Simulation summary

At the DFT-r2SCAN level, RhPt5Ru4 (P4/mmm) shows a volumetric mass density of 17.12 g/cc, an avg. NN distance rNN of 2.713 Å, a length of lattice vector a of 2.721 Å, a unit-cell parameter c of 19.41 Å and a mean distance between the ruthenium site and the 12 closest atoms of 2.725 Å. At the DFT-HSE06 level, Li2Ta2SeTe3 (P3m1) (at 4 GPa) shows a theoretical band-gap energy of 0.93 eV. At the DFT-PBEsol level, Ge2 Se1 Sn1 Te2 (Immm) shows a lowest zone-center optical phonon frequency (negative if imaginary) of -56.92 cm-1. According to DFT-PBEsol, Cs1 O4 Rb2 Rh1 (I-4m2) has a net magnetic moment μ of 0.25 Bohr magnetons per atom. According to DFT (LDA), CoNi2Sn (P4/mmm) has a net magnetic moment μ of 0.22 Bohr magnetons per atom. At the DFT-PBEsol level, Co1 Hf1 Si1 (Pnma) ((010) plane strained biaxially by -1%) shows an electronic density of states near the Fermi level (within about 0.4 eV) of 0.686 states/eV per atom, a total energy per atom referenced to zero strain of 2.966 meV/atom and an average in-plane normal stress (+ tensile, − compressive) of -3.330 GPa. At the HSE06+D3 level, C3H5NS2 (P-1) shows an effective mass of electrons of 3.72 m_e. At the DFT-HSE06 level, wolframite NiWO4 ((010) plane strained biaxially by +1%) shows a highest spin moment of any atom of 1.734 Bohr magnetons and a median ħω of optical transitions of 7.998 eV. Measurements on NiWO4 (P2/c) find an ordered moment of 2.25 μB (for Ni, by neutron diffraction, on a single crystal). According to DFT-PBEsol, t-HfO2 (uniaxial strain ε = +1.6% along [110]) has a total energy per atom referenced to zero strain of 3.813 meV/atom and an applied uniaxial stress (σ > 0 for tension) of 7.357 GPa. At the DFT-HSE06 level, alpha-Mg2C3 (at 6 GPa) shows an onset of the high-absorption region (α ≥ 10/μm) of 3.887 eV, a power reflection coefficient at 589 nm of 17.55 %, a RI at 589 nm of 2.442, a k (589 nm) of 0.000, a RI at 193 nm of 1.668 and a k (193 nm) of 1.602. At the PET-OMat-S (machine-learned potential) level, MoMn3Pd12 (P4/mmm) (at 3 GPa) shows a V/N of 14.8 A^3/atom. At the vdW-DF3-opt1 level, Ag3 Cu1 Se2 (Ibam) (remark: doubtful: it includes the strain energy of another functional's geometry) shows a formation energy per atom of 0.00 eV/atom. According to DFT-PBEsol, Hg3Zn4Te7 (R3m) (-1.5% biaxial strain in the (0001) plane) has a theoretical band-gap energy of 0.00 eV. At the DFT-PBEsol level, RbNaZnO2 (C2/c) shows a V/N of 15.7 A^3/atom. At the BLYP level, Ag1 Mn1 Te2 (R3m) (remark: not the ground state) shows a theoretical band-gap energy of 0.00 eV. According to OFR2, Ba2YZrO6 (C2/m) (+0.75% biaxial strain in the (010) plane) has a theoretical band-gap energy of 0.00 eV. According to r2SCAN+SOC, Cu2 Ta1 W3 (Cmmm) (uniaxial strain ε = +1.5% along [010]) has an electronic density of states near the Fermi level (within about 0.2 eV) of 0.674 states/eV per atom. According to DFT-HSE06, In2Si2O7 (Fd-3m) (+1.8% shear strain between [001] and [110]) has a theoretical band-gap energy of 3.79 eV. According to MACE-MPA-0 (machine-learned potential), Al1 Cr1 Mo4 N2 (P-6m2) (remark: doubtful: it relaxed to a cell whose proportions differ from the given one's by over 8%) has a V/N of 12.7 A^3/atom. According to DFT-HSE06, SnPtO4 (P2/m) has a theoretical band-gap energy of 1.76 eV. At the TM level, 1T-PtSe2 (P-3m1) (remark: doubtful: it relaxed to a cell whose proportions differ from the given one's by over 8%) shows an electronic density of states near the Fermi level (within about 0.2 eV) of 0.146 states/eV per atom. At the PET-OMat-S (machine-learned potential) level, YZn4In (Cmmm) shows a formation energy per atom of -0.25 eV/atom. At the rev-vdW-DF2 level, As2 F2 O6 Zr1 (P-3m1) (uniaxial strain ε = -1.2% along [0001]) shows a total energy per atom referenced to zero strain of 0.283 meV/atom and an applied uniaxial stress (σ > 0 for tension) of -0.107 GPa. According to r2SCANh, 2H-YCuO2 (P6_3/mmc) has a theoretical band-gap energy of 3.75 eV. As measured, YCuO2 (phase not stated) has an optical gap of 3.5 eV. According to DFT (LDA), Mg1 Te2 Zr1 (P6_3/mmc) has a V/N of 23.9 A^3/atom. At the HISS level, Cd9 Li1 (Pmmm) shows an electronic density of states near the Fermi level (within about 0.2 eV) of 0.280 states/eV per atom. At the LAK level, Al1 Au5 Ni1 Ru1 (Pmm2) shows an electronic density of states near the Fermi level (within about 0.2 eV) of 0.790 states/eV per atom. According to DFT-PBEsol, Ni1 Pd1 Pt2 Si4 (Pm) has an electronic density of states near the Fermi level (within about 0.2 eV) of 0.267 states/eV per atom. According to DFT (LDA), C16H11BrO (P1) has a theoretical lowest direct band-gap energy E_dir of 2.183 eV. According to MACE-MPA-0 (machine-learned potential), Ag2 Cd1 Se3 Si1 Te1 (Cm) has a V/N of 28.1 A^3/atom. At the DFT-HSE06 level, Al1 B3 Ga4 N8 (Pmm2) shows a theoretical lowest direct band-gap energy E_dir of 4.181 eV. According to HSE06+D3, N (Immm) (at 3 GPa) (remark: doubtful: two programs disagree under rev-vdW-DF2) has a V/N of 15.7 A^3/atom.